Computed values

With GGA-PBEsol, we obtain for inverse spinel dimagnesium titanate [Imma] ((010) in-plane biaxial strain of +1.5%) an atomic volume of 10.9 Å^3/atom.
Calculations on UPt4B [P6/mmm] with r²SCAN yield an atomic volume of 16.3 Å^3/atom.
Calculations on C14H22Cl2Cu2N4O2 [P-1] (P = 6 GPa) with r²SCAN+D3(BJ) yield an atomic volume of 7.5 Å^3/atom. When C14H22Cl2Cu2N4O2 (P-1) at ambient pressure is measured, the volume is 9.98 Å³/atom (293 K, diffraction).
With SevenNet-0 (machine-learned potential), we obtain for Sr2HfSnS6 [P4mm] (remark: without LO-TO splitting) a highest-frequency Γ mode without LO–TO splitting of 370 cm-1.
Calculations on Ta2MnPt9 [P4/mmm] with rSCAN yield a theoretical energy band gap of 0.00 eV.
With r²SCAN+SOC, we obtain for Ga4AuSb [R-3m] an E_f of -0.04 eV per atom.
With r²SCAN, we obtain for Fe2Mn [Fmmm] (+1.6% equibiaxial strain in (001), other strain components zero) a density of states within about 0.2 eV of the Fermi energy of 0.768 states/eV per atom, a mean carrier speed at the Fermi energy of 3.619 10⁵ m/s, a degree of spin polarisation around EF of 44.83 % and a largest single-site spin moment (m_max) of 2.480 μB.
Calculations on CrCsTe2 [R3m] (P = 1 GPa) with MACE-MPA-0 (machine-learned potential) yield an atomic volume of 32.6 Å^3/atom.